NiRu2Nb [P4/mmm] by DFT (PBEsol) -> electronic DOS in a window of about ±0.2 eV centered on the Fermi energy 0.840 states/eV per atom, average electron speed at the Fermi level 4.254 10⁵ m/s, modulus of rigidity (Hill average) 137.1 GPa, modulus of elasticity (Hill average) 352.9 GPa, C11 413.9 GPa, C12 186.9 GPa
MgCaSe2 [P4/mmm], -0.5% biaxial strain parallel to (100) by PBEsol on HSE06 bands + SOC -> direction-averaged μe at 300 K 89.59 cm2/V·s, mean electron mobility in the plane of strain at 300 K 92.79 cm2/V·s, out-of-plane electron mobility at 300 K under in-plane strain 83.19 cm2/V·s
WCaF6 [P312] by DFT (r2SCAN) -> volume per atom 15 Å^3/atom
Ni2Y3O6 [I4/mmm] by DFT (r2SCAN) -> bulk modulus B0 169 GPa
Cs2TeO4 [I4/mmm] by DFT (PBEsol) -> formation energy from the elements -1.4 eV/atom
Nb2PtPd [P4/mmm] by DFT (LDA) -> electronic DOS in a window of about ±0.2 eV centered on the Fermi energy 0.675 states/eV per atom
RbCsAu4P2 [I-4m2] by DFT (PBEsol) -> mh* (harmonic average over directions) 0.282 mₑ, modulus of rigidity (Hill average) 5.81 GPa, modulus of elasticity (Hill average) 16.55 GPa, ν_VRH 0.425, longitudinal sound speed in the polycrystalline material 2.518 km s⁻¹
Sr2Bi2O7 [Imma], -2.4% uniaxial strain along [001], other dimensions held by r2SCAN+D3(BJ)+SOC -> energy difference ΔE with respect to the unstrained lattice 5.661 meV per atom, uniaxial stress (+ tensile, − compressive) -5.136 GPa
ZrSc2ZnN4 [I-4] by SevenNet-0+D3(BJ) (machine-learned potential) -> formation energy from the elements -1.3 eV/atom
Cs2Rb6Te3Se [Fmm2] by DFT (PBEsol) -> bulk modulus B0 13 GPa
TiAg5 [P4/mmm] by PBEsol+DMFT -> maximum long-time d-shell magnetic moment in the paramagnetic phase 0.578 Bohr magnetons, largest instantaneous d-shell moment m_inst 1.766 Bohr magnetons, quasiparticle mass enhancement 1.333
CuRbSe [P63/mmc] by hybrid DFT (HSE06) -> calculated minimum direct energy gap 1.282 eV
MgCdZn2Te4 [R3m] by hybrid DFT (HSE06) -> calculated minimum direct energy gap 1.994 eV
Ga2InScN4 [C2/m] by PET-OMat-S (machine-learned potential) -> formation energy from the elements -0.4 eV/atom
CdAg2GeTe2Se2 [C2], -1.5% biaxial strain parallel to (100) by evGW0@r2SCAN -> calculated energy gap 0.6 eV
Ge2Sn7C [R3m] by DFT (r2SCAN) -> frequency of the lowest Γ-point optical mode (negative values denote imaginary frequencies) 29.57 cm-1
HfSi [Cmcm] by MACE-MPA-0 (machine-learned potential) -> volume per atom 17 Å^3/atom [experiment: HfSi (Pnma): volume 16.97 Å³/atom (diffraction)]
InTmGd [P63/mmc] by PET-OMat-S (machine-learned potential) -> bulk modulus B0 50 GPa
NaHS [I4/m], +2.4% biaxial strain in the (001) plane by DFT (PBEsol) -> volume per atom 17 Å^3/atom
Al4InPSb4 [R3m] by hybrid DFT (HSE06) -> calculated energy gap 0.3 eV
GaCo2LiSe4 [I-42m] by DFT (r2SCAN) -> frequency of the lowest Γ-point optical mode (negative values denote imaginary frequencies) 85.95 cm-1
InN [F-43m], -0.8% biaxial strain parallel to (001) by GFN1-xTB (tight binding) (remark: without LO-TO splitting) -> highest phonon wavenumber at q = 0 (without LO–TO splitting) 428 cm-1 [experiment: InN (F-43m): highest zone-centre phonon 457 cm⁻¹ (film, Raman scattering)]
BeO [P42/mnm] by DFT (PBEsol) -> volume per atom 7 Å^3/atom [experiment: volume 6.97 Å³/atom (diffraction)]
Ga2InAlP3As [Cm] by hybrid DFT (HSE06) -> calculated energy gap 2.1 eV